First-principles data

[r2SCAN meta-GGA] intermetallic Fe3Co2Al3 in R3m, P = 3 GPa (remark: doubtful): electronic density of states near the Fermi level (within about 0.2 eV) = 0.579 states/eV per atom, electron spin polarization in an energy window around EF = -17.47 %, largest local magnetic moment (spin contribution) = 2.722 Bohr magnetons
[DFT (PBEsol)] cubic NV, fixed TiN cell: electronic density of states near the Fermi level (within about 0.2 eV) = 0.956 states/eV per atom, average electron speed at the Fermi level = 3.960 10⁵ m/s, largest local magnetic moment (spin contribution) = 0.000 Bohr magnetons
[WC] intermetallic Ni2CuAl in P4/mmm: electronic density of states near the Fermi level (within about 0.2 eV) = 0.273 states/eV per atom, average electron speed at the Fermi level = 4.236 10⁵ m/s
[DFT-LDA] Y4As3Bi in Cmmm: electronic density of states near the Fermi level (within about 0.2 eV) = 0.127 states/eV per atom
[vdW-DF] intermetallic CdAg3 in P63/mmc, (0001) plane strained biaxially by -0.75%: electronic density of states near the Fermi level (within about 0.2 eV) = 0.240 states/eV per atom
[BEEF-vdW] vanadium oxide (VO2) in Fm-3m: electronic density of states near the Fermi level (within about 0.2 eV) = 0.713 states/eV per atom, average electron speed at the Fermi level = 1.351 10⁵ m/s, electron spin polarization in an energy window around EF = 99.99 %, largest local magnetic moment (spin contribution) = 1.140 Bohr magnetons
[DFT-LDA] gold germanide (Au3Ge) in Pm-3m: electronic density of states near the Fermi level (within about 0.2 eV) = 0.289 states/eV per atom, average electron speed at the Fermi level = 9.013 10⁵ m/s, relative total energy (Pmmn phase taken as zero) = 51.58 meV per atom
[MN12-SX] hcp Fe in P63/mmc (remark: doubtful: the differences between the cells may be largely numerical noise or rounding): electronic density of states near the Fermi level (within about 0.2 eV) = 0.721 states/eV per atom, average electron speed at the Fermi level = 6.341 10⁵ m/s
[AM05] intermetallic LaZrPd6 in P4/mmm, +1.5% [100] uniaxial strain: electronic density of states near the Fermi level (within about 0.2 eV) = 0.191 states/eV per atom
[optB86b-vdW] titanium oxide (Ti6O) in P-31m, +1% [0001] uniaxial strain: electronic density of states near the Fermi level (within about 0.2 eV) = 0.802 states/eV per atom
[DFT (PBEsol)] gold indium oxide (AuInO2) in P63/mmc: electronic density of states near the Fermi level (within about 0.2 eV) = 0.181 states/eV per atom
[r²SCAN+SOC] CuIrMo4TaW in Pmm2, (010) plane strained biaxially by +1% (remark: doubtful: the average over energy may be far from the value at the Fermi level itself, and can even change the other way): electronic density of states near the Fermi level (within about 0.2 eV) = 1.035 states/eV per atom
[rMS-RPBEl] WCo2Zn in P4/mmm, -2.4% biaxial strain in the (001) plane, other dimensions held: electronic density of states near the Fermi level (within about 0.2 eV) = 0.590 states/eV per atom, average electron speed at the Fermi level = 4.766 10⁵ m/s, strain energy = 25.30 meV per atom, mean biaxial stress (tension positive) = -13.75 GPa
[DFT-LDA] intermetallic Hf4Mo in R-3m: electronic density of states near the Fermi level (within about 0.2 eV) = 0.874 states/eV per atom
[WC] intermetallic RuRe3 in P21/m: electronic density of states near the Fermi level (within about 0.2 eV) = 0.882 states/eV per atom
[DFT (PBEsol)] intermetallic Ni2CuAl5 in P2, fixed Ni2AgAl5 cell: electronic density of states near the Fermi level (within about 0.2 eV) = 0.345 states/eV per atom
[HSE12s] CuAuSn in I4/mmm, +1% biaxial strain in the (001) plane: electronic density of states near the Fermi level (within about 0.2 eV) = 0.253 states/eV per atom, strain energy = 1.678 meV per atom, mean biaxial stress (tension positive) = 1.510 GPa
[AM05] Ga3InN3Sb in Cm, (001) plane strained biaxially by -2.4%: electronic density of states near the Fermi level (within about 0.2 eV) = 0.171 states/eV per atom, mean biaxial stress (tension positive) = -1.987 GPa
[HSE06 hybrid DFT] titanium silicide (Ti3Si) in Fm-3m: electronic density of states near the Fermi level (within about 0.2 eV) = 0.313 states/eV per atom, electron spin polarization in an energy window around EF = -36.17 %, largest local magnetic moment (spin contribution) = 1.504 Bohr magnetons
[HSEsol] niobium carbide (Nb2C) in P-3m1, [1-100], [11-20] shear strain component = +1.2%: electronic density of states near the Fermi level (within about 0.2 eV) = 0.228 states/eV per atom, average electron speed at the Fermi level = 3.776 10⁵ m/s, strain energy = 0.758 meV per atom, shear stress = 1.628 GPa
[HSE06 hybrid DFT] YScSb in I4/mmm: electronic density of states near the Fermi level (within about 0.2 eV) = 0.800 states/eV per atom
[HSE03] intermetallic Ni2Cu4Al in R3m, -2.4% (0001) biaxial strain, out-of-plane dimension fixed: electronic density of states near the Fermi level (within about 0.2 eV) = 0.289 states/eV per atom
[DFT (PBEsol)] Al3In2N3P2 in R3m, fixed Ga2Al3N3P2 cell: electronic density of states near the Fermi level (within about 0.2 eV) = 0.133 states/eV per atom
[r2SCAN meta-GGA] La2Sc4Sb2S in Cm: electronic density of states near the Fermi level (within about 0.2 eV) = 0.902 states/eV per atom
[DFT-LDA] intermetallic Hf2Zr2Al3 in P6/mmm, (0001) plane strained biaxially by -1%: electronic density of states near the Fermi level (within about 0.2 eV) = 0.552 states/eV per atom
[DFT (PBEsol)] O3-NaNiO2 in R-3m: electronic density of states near the Fermi level (within about 0.2 eV) = 0.573 states/eV per atom, average electron speed at the Fermi level = 1.303 10⁵ m/s, electron spin polarization in an energy window around EF = 99.75 %, largest local magnetic moment (spin contribution) = 0.725 Bohr magnetons [measured: NaNiO2 (monoclinic Jahn-Teller distorted layered structure, C2/m): ordered moment 1 μB (powder, for Ni, neutron diffraction)]
[DFT (PBEsol)] Ge3Pt4Si in Pm, (100) plane strained biaxially by -1%: electronic density of states near the Fermi level (within about 0.2 eV) = 0.237 states/eV per atom, strain energy = 2.334 meV per atom, mean biaxial stress (tension positive) = -2.280 GPa
[SCAN] AuIn2 in Fm-3m: electronic density of states near the Fermi level (within about 0.2 eV) = 0.289 states/eV per atom, average electron speed at the Fermi level = 12.66 10⁵ m/s
[r2SCAN meta-GGA] intermetallic Au7Ni in I4/mmm: electronic density of states near the Fermi level (within about 0.2 eV) = 0.407 states/eV per atom
[DFT-LDA] uranium osmium carbide (U2OsC2) in I4/mmm: electronic density of states near the Fermi level (within about 0.2 eV) = 1.546 states/eV per atom, largest local magnetic moment (spin contribution) = 0.000 Bohr magnetons
[r2SCAN meta-GGA] intermetallic Ba4Ni in Fdd2: electronic density of states near the Fermi level (within about 0.2 eV) = 0.825 states/eV per atom
[vdW-DF2] intermetallic TaNbCo4 in F-43m: electronic density of states near the Fermi level (within about 0.2 eV) = 1.721 states/eV per atom